C4H10N12O8 (C2/c): theory against experiment

Volume. Calculations give 9.825 Å³/atom with r2SCAN+D3(BJ), 9.855 Å³/atom with r2SCAN+D4, 9.63 Å³/atom with r2SCAN+rVV10 and 9.911 Å³/atom with rVV10. Measurements give 10.27 Å³/atom (296 K, diffraction).